Calculated properties

We ran SevenNet-0 (machine-learned potential) on tetragonal CrTaO4 (space group I4_1md, no. 109) ((001) biaxial strain, ε = +1%) and found that its energy difference ΔE with respect to the unstrained lattice is 2.158 meV atom⁻¹ and its half-trace of the in-plane stress tensor (compression negative) is 3.010 GPa.

When cubic BAs (space group F-43m) is calculated with DFT (PBEsol), the nearest-neighbor distance averaged over all atoms is 2.065 Å, the unit cell dimension a is 4.769 Å and the average distance from the B site to its 4 nearest neighbors is 2.065 Å. In the lab, it shows a = 4.777 Å (cubic, 298 K).

When Ru3PtRh2 (space group P3m1) is calculated with SCAN, the calculated band-gap energy is 0.00 eV.

We ran DFT (PBE) on tetragonal ordered Hf0.25Zr0.5Ti0.25S2 (space group P-4m2, no. 115) and found that its formation energy per atom is -1.23 eV atom⁻¹.

We ran r2SCAN meta-GGA on ZrRu6Ge3Si3 (space group P-6m2) and found that its average volume per atom is 14.9 A^3/atom.

When Al4HfZrC5 (space group R3m) (-1.5% biaxial strain in the (0001) plane) is calculated with PET-OMat-S (machine-learned potential), the average volume per atom is 11.7 A^3/atom.

When SnS (space group Fm-3m) (on the lattice of PbS) is calculated with r2SCAN meta-GGA, the G_Hill is 28.63 GPa, the VRH-averaged elastic modulus E is 69.75 GPa, the elastic tensor component C11 is 97.42 GPa, the elastic tensor component C12 is 13.12 GPa, the elastic tensor component C44 is 22.00 GPa and the Poisson's ratio ν_H in the Hill approximation is 0.218. Measurements on unstrained SnS (Pnma) find a shear modulus of 23.11 GPa (polycrystal, 97% dense, ultrasonic speeds), a Young's modulus of 39.6 GPa (ultrasonic pulse echo) and a Poisson's ratio of 0.251 (polycrystal, 97% dense, ultrasonic longitudinal and transverse speeds).

We ran DFT (PBE) on rhombohedral MnSe (space group R-3m, no. 166) and found that its theoretical density is 5.655 g/cm3, its nearest-neighbor distance averaged over all atoms is 2.699 Å, its unit cell dimension a is 3.823 Å, its unit-cell parameter c is 9.322 Å and its average distance from the Se site to its 6 nearest neighbors is 2.699 Å. As measured, MnSe (cubic, Fm-3m) has a density of 5.45 g/cm³ (298 K).

When fcc Au is calculated with DFT (PBE), the mean density of states in a window of roughly ±0.2 eV centred on E_F is 0.293 states/eV per atom, the average Fermi velocity is 13.28 10⁵ m/s, the G_Hill is 19.41 GPa, the VRH-averaged elastic modulus E is 55.63 GPa, the elastic tensor component C11 is 153.5 GPa and the elastic tensor component C12 is 130.9 GPa. In the lab, it shows a shear modulus of 28.5 GPa (polycrystal, hard-drawn), a Young's modulus of 80 GPa (fcc, 298 K), a C11 of 192.44 GPa (single crystal, 296.5 K) and a C12 of 157 GPa (fcc).

When rhombohedral ordered Hg0.5Zn0.5Se0.5Te0.5 (space group R3m, no. 160) is calculated with RPBE (remark: without LO-TO splitting), the ω_max(Γ) is 187 1/cm.

When monoclinic Sb2S3 (space group C2/m, no. 12) (ε_[100] = -4.5%, uniaxial) is calculated with PBE+D3(BJ), the average volume per atom is 23.7 A^3/atom. Measurements on unstrained Sb2S3 (Pnma) find a volume of 24.41 Å³/atom (diffraction).

We ran DFT (PBEsol) on orthorhombic Ga4Al2P5As (space group Pmm2, no. 25) (under 2 GPa) and found that its longest center-to-vertex distance in the Ga coordination polyhedron is 2.406 Å and its volumetric strain is -2.262 %.

When cubic Pt7Li (space group Fm-3m, no. 225) is calculated with DFT (PBEsol), the mean density of states in a window of roughly ±0.2 eV centred on E_F is 1.159 states/eV per atom, the G_Hill is 95.59 GPa, the VRH-averaged elastic modulus E is 254.8 GPa, the elastic tensor component C11 is 349.1 GPa, the elastic tensor component C12 is 206.2 GPa and the elastic tensor component C44 is 116.1 GPa.

When trigonal PtBi2 (space group P-3m1, no. 164) (initially C2/m) is calculated with DFT-LDA, the mean density of states in a window of roughly ±0.2 eV centred on E_F is 0.594 states/eV per atom and the relative total energy (Pa-3 phase taken as zero) is 49.68 meV atom⁻¹.

When tetragonal NbWO4 (space group I-4m2, no. 119) is calculated with DFT (PBE) (remark: doubtful: it includes the strain energy of another functional's geometry), the formation energy per atom is -2.11 eV atom⁻¹.

We ran PET-MAD-S 1.6+D3(BJ) (machine-learned potential) on HfSSe (space group P3m1) (+3% shear strain between [1-100] and [11-20]) and found that its energy difference ΔE with respect to the unstrained lattice is 3.443 meV atom⁻¹ and its τ is 1.544 GPa.

When tetragonal Ba3Si2 (space group P4_32_12, no. 96) is calculated with PBE+D3 (remark: doubtful: it includes the strain energy of another functional's geometry), the formation energy per atom is -0.34 eV atom⁻¹.

When orthorhombic PdAuSn8 (space group C222, no. 21) ((001) biaxial strain, ε = +0.75%) is calculated with WC, the calculated band-gap energy is 0.00 eV.

When monoclinic Li2SO4 is calculated with HSE06@PBE, the calculated band-gap energy is 7.92 eV.

We ran HSE06@PBE on tetragonal SnSi2 (space group I-4m2, no. 119) and found that its calculated band-gap energy is 0.77 eV.

We ran PET-MAD-S 1.6 (machine-learned potential) on B2 NiAl (space group Pm-3m, no. 221) ((110) biaxial strain, ε = +1.6%) and found that its energy difference ΔE with respect to the unstrained lattice is 5.592 meV atom⁻¹ and its half-trace of the in-plane stress tensor (compression negative) is 4.633 GPa.

When orthorhombic MnFePtNi (space group Cmmm, no. 65) is calculated with DFT-LDA (remark: doubtful: it includes the strain energy of another functional's geometry), the formation energy per atom is 0.08 eV atom⁻¹.

We ran SevenNet-l3i5 (machine-learned potential) on monoclinic HfO2 (ε_[100] = -3%, uniaxial) and found that its average volume per atom is 11.5 A^3/atom. In experiments on unstrained HfO2 (P21/c), the volume is 11.53 Å³/atom (diffraction).

We ran DFT (PBE) on a sheet of GeBiInTe4 (biaxial in-plane strain ε = +1%) (remark: doubtful) and found that its electron affinity χ is 4.53 eV.

We ran bond-order (force field) on rhombohedral ordered CdSe0.5Te0.5 (space group R3m, no. 160) ((0001) biaxial strain, ε_∥ = +3%, ε_⊥ = 0) and found that its energy difference ΔE with respect to the unstrained lattice is 16.91 meV atom⁻¹ and its half-trace of the in-plane stress tensor (compression negative) is 2.745 GPa.

We ran DFT (PBEsol) on orthorhombic PtFeNi2 (space group Pmmm, no. 47) (remark: not the ground state) and found that its net magnetization is 0.00 μB per atom.

When tetragonal SrHfO3 (space group P4/mbm, no. 127) is calculated with HSE06@PBE, the calculated band-gap energy is 5.52 eV. As measured, SrHfO3 (cubic perovskite, Pm-3m) has a band gap of 6.1 eV.

We ran r2SCAN meta-GGA on monoclinic Sc5Al2P7 (space group C2/m, no. 12) and found that its formation energy per atom is -1.25 eV atom⁻¹.

We ran DFT (PBE) on hexagonal TiB2 and found that its (ρλ)_c is 27.00 10⁻¹⁶ Ω m².

When rhombohedral Cu3Al2S6 (space group R3, no. 146) is calculated with SevenNet-l3i5 (machine-learned potential), the bulk modulus B_0 is 46 GPa.

When tetragonal SrSnO2 (space group P4mm, no. 99) is calculated with PBE+D3(BJ), the softest optical mode frequency at q = 0 (negative if unstable) is 143.2 1/cm, the direction-averaged optical dielectric constant is 7.872 and the zero-frequency electronic refractive index (directional average) is 2.806.

When tetragonal NbTeF2 (space group P4/mmm, no. 123) ((001) biaxial strain, ε = +3.6%) is calculated with MACE-MPA-0 (machine-learned potential), the energy difference ΔE with respect to the unstrained lattice is 34.89 meV atom⁻¹ and the half-trace of the in-plane stress tensor (compression negative) is 6.170 GPa.